Simulation summary

orthorhombic ordered Sn₀.₂₅Si₀.₇₅S₂ (Pmmm) by GGA-PBEsol -> density 3.385 g/cm³, mean distance to the nearest neighbour 2.293 Å, lattice constant a 3.422 Å, lattice constant b 8.091 Å, lattice constant c 8.141 Å, mean distance from the S site to its first shell of neighbours 2.338 Å
2H delafossite CuAlO₂ by LDA -> density 5.290 g/cm³, mean distance to the nearest neighbour 1.847 Å, lattice constant a 2.819 Å, lattice constant c 11.18 Å, mean distance from the Al site to its 6 nearest neighbours 1.890 Å; vs observed: a = 2.863, c = 11.314 Å (delafossite, 2H); CuAlO2 (rhombohedral, R-3m): density = 5.104 g/cm³ (X-ray)
LuAu2 (I4/mmm) by GGA-PBEsol -> density 16.32 g/cm³, mean distance to the nearest neighbour 2.929 Å, lattice constant a 3.620 Å, lattice constant c 8.833 Å, mean distance from the Lu site to its 10 nearest neighbours 2.949 Å; vs observed: a = 3.623, c = 8.875 Å (MoSi2 type)
hexagonal MnPtGe (P6₃/mmc) by GGA-PBE -> density 11.73 g/cm³, mean distance to the nearest neighbour 2.604 Å, lattice constant a 4.334 Å, lattice constant c 5.614 Å, mean distance from the Ge site to its 11 nearest neighbours 2.758 Å
cubic In₃Te₄ (Fd3̄m) by r²SCAN -> density 5.877 g/cm³, mean distance to the nearest neighbour 2.904 Å, lattice constant a 12.46 Å, mean distance from the In site to its first shell of neighbours 2.983 Å
4H-SiC (P6₃mc), started as P63mc (form 2) by GGA-PBEsol -> density 3.221 g/cm³, mean distance to the nearest neighbour 1.885 Å, lattice constant a 3.078 Å, lattice constant c 10.08 Å, shortest distance from Si to another atom 1.883 Å; vs observed: density = 3.22 g/cm³ (4H, 298 K, from lattice parameters), a = 3.073, c = 10.053 Å (4H, 300 K, X-ray diffraction)
rhombohedral BiFeO₃ (R3c), spins alternating (0001) planes by GGA-PBEsol -> density 8.521 g/cm³, mean distance to the nearest neighbour 2.019 Å; vs observed: BiFeO3 (R3c): density = 8.31 g/cm³ (polycrystal, pycnometer)
Ag3Pd3Sn2 (Pmm2) by GGA-PBE -> density 10.33 g/cm³, mean distance to the nearest neighbour 2.892 Å, lattice constant a 4.697 Å, lattice constant b 5.934 Å, lattice constant c 5.078 Å, mean distance from the Pd site to its 12 nearest neighbours 2.923 Å
hexagonal WVS₄ (P6̄m2) by rev-vdW-DF2 -> density 5.736 g/cm³, mean distance to the nearest neighbour 2.383 Å, lattice constant a 3.166 Å, lattice constant c 12.11 Å, mean distance from the V site to its 6 nearest neighbours 2.353 Å
orthorhombic PbGe₃O₈ (Cmmm) by GGA-PBEsol -> density 7.277 g/cm³, mean distance to the nearest neighbour 1.919 Å, lattice constant a 6.382 Å, lattice constant b 6.534 Å, lattice constant c 6.053 Å, mean distance from the Ge site to its 6 nearest neighbours 1.921 Å
rhombohedral PdNiSi₄ (R3̄m) by GGA-PBEsol -> density 5.305 g/cm³, mean distance to the nearest neighbour 2.364 Å, lattice constant a 3.936 Å, lattice constant c 19.42 Å, mean distance from the Pd site to its 8 nearest neighbours 2.464 Å
tetragonal YCuAs₂ (P4/nmm) by GGA-PBE -> density 6.636 g/cm³, mean distance to the nearest neighbour 2.685 Å, lattice constant a 3.910 Å, lattice constant c 9.895 Å, mean distance from the Y site to its 12 nearest neighbours 3.085 Å; vs observed: a = 3.888, c = 9.881 Å (293 K, diffraction)